Q: What does G0W0 from r2SCAN give for rock salt LiBr [Fm-3m] (geometry: r2SCAN)?
A: The calculated least direct gap is 7.85 eV.
In the lab, LiBr (Fm-3m) shows a band gap of 7.95 eV (NaCl structure).

Q: What does TASK give for B1 KF (geometry: r2SCAN)?
A: The calculated least direct gap is 10.04 eV.
When it is measured, the band gap is 10.7 eV (rocksalt).

Q: What does DFT (PBEsol) give for B2 TlBr?
A: The electronic permittivity is 6.63.
As measured, it has an electronic permittivity of 5.34 (290 K).

Q: What does PBE0 give for fergusonite NbLaO4 [C2/c] (remark: of the electrons alone, at long wavelengths)?
A: The refractive index is 2.03 and the birefringence is 0.0846.
As measured, it has a refractive index of 2.187 (fergusonite, single crystal, greatest principal value).

Task: estimate the LAK result for BaSO4 [Pnma].
Answer: isotropic shear modulus 19.1 GPa, isotropic Young's modulus 52.0 GPa, isotropic Poisson's ratio 0.362, elastic constant C11 101 GPa, elastic constant C12 58.8 GPa and elastic constant C13 36.1 GPa
In experiments on BaSO4 (Pnma), the shear modulus is 23.8 GPa (barite, isotropic polycrystal average), the Young's modulus is 57.8 GPa (barite, polycrystal, natural massive barite) and the Poisson's ratio is 0.32 (barite, isotropic polycrystal average).

Task: estimate the r2SCAN+D4 result for ZnHo2BaO5 [Pnma].
Answer: formation energy -3.3 eV per atom

Task: estimate the HSE06+D3 result for ε-FeSi [P213].
Answer: isotropic shear modulus 145 GPa, isotropic Young's modulus 343 GPa, isotropic Poisson's ratio 0.184, elastic constant C11 362 GPa, elastic constant C12 90.8 GPa and elastic constant C13 90.8 GPa
In the lab, FeSi (P213) shows a shear modulus of 116.5 GPa (ultrasonic interferometry with synchrotron X-rays), a Young's modulus of 310 GPa, a C11 of 316.7 GPa (single crystal, 300 K) and a C12 of 112.9 GPa (single crystal, 292.8 K, ultrasonic pulse-echo).

Q: What does vdW-DF3-opt2 give for tetragonal zircon VBiO4 [I4_1/amd]?
A: The volume is 14 Å³ per atom.
Experimentally, it has a volume of 14.63 Å³/atom (diffraction).

Task: estimate the HSE06 with spin-orbit coupling result for defect chalcopyrite HgIn2Te4 [I-4] (on the r2SCAN+rVV10 structure).
Answer: calculated band gap 1.0 eV
As measured, it has a band gap of 0.86 eV (defect chalcopyrite, 298 K, structure assignment uncertain).

Task: estimate the PBEsol, harmonic, on the crystal relaxed again in that result for MnWO4 [P2/c] (remark: without LO-TO splitting).
Answer: highest zone-center phonon frequency 779 cm⁻¹
Measurements on it find a highest zone-centre phonon of 885 cm⁻¹ (wolframite, 298 K, highest Raman-active mode, Ag; infrared modes not listed, Raman spectroscopy).

Task: estimate the LAK result for cubic perovskite MnTlCl3.
Answer: bulk modulus 41 GPa

Task: estimate the revPBE result for tetragonal CsO2.
Answer: volume 27 Å³ per atom
In experiments on it, the volume is 24.55 Å³/atom (diffraction).

Q: What does r2SCAN+U give for perovskite TiYO3 [Pnma]?
A: The isotropic shear modulus is 76.4 GPa, the isotropic Young's modulus is 202 GPa, the isotropic Poisson's ratio is 0.321, the elastic constant C11 is 311 GPa, the elastic constant C12 is 159 GPa and the elastic constant C13 is 158 GPa.

Task: estimate the DFT (PBEsol) result for α-LiIO3.
Answer: volume 13 Å³ per atom
In the lab, it shows a volume of 13.44 Å³/atom (diffraction).

Task: estimate the PBE0 result for VAg3O4 [C2/c].
Answer: calculated least direct gap 3.37 eV

Task: estimate the LC-ωPBE result for In4Ba5Te4S7 [Imm2] (after r2SCAN+rVV10 structural relaxation).
Answer: calculated least direct gap 6.60 eV
In experiments on it, the band gap is 2.13 eV (optical absorption edge).

Q: What does HSE06+D3 give for triclinic CuWO4 [P-1]?
A: The volume is 11 Å³ per atom.
Experiment gives it a volume of 11.02 Å³/atom (diffraction).

Q: What does HSE06+D3 give for spinel CdCr2Se4 [Fd-3m] (remark: D3 may have made this false)?
A: The volume is 21 Å³ per atom.
When CdCr2Se4 (Fd-3m) is measured, the volume is 22.07 Å³/atom (diffraction).

Task: estimate the HSE06, corrected for spin-orbit coupling result for ThBa3Se7 [Imm2].
Answer: formation energy -1.9 eV per atom

Task: estimate the r2SCAN+D4 result for In4Se3 [Pnnm].
Answer: formation energy -0.6 eV per atom

Q: What does MS2 give for MnNa2Ge2Se6 [I4/mcm]?
A: The lattice constant a is 7.806 Å and the lattice constant c is 19.014 Å.
Measurements on MnNa2Ge2Se6 (I4/mcm) find a = 7.772, c = 19.077 Å (153 K, diffraction).

Q: What does DFT (LDA) give for LuCoC2 [Amm2]?
A: The spin moment of Co is 0.00 μB.

Q: What does vdW-DF3-opt2 give for delafossite InAgO2?
A: The calculated band gap is 0.3 eV.
As measured, it has a band gap of 1.92 eV (α, delafossite).

Task: estimate the PBE0 result for WNiO4 [P2/c] (remark: of the electrons alone, at long wavelengths).
Answer: refractive index 2.20 and birefringence 0.122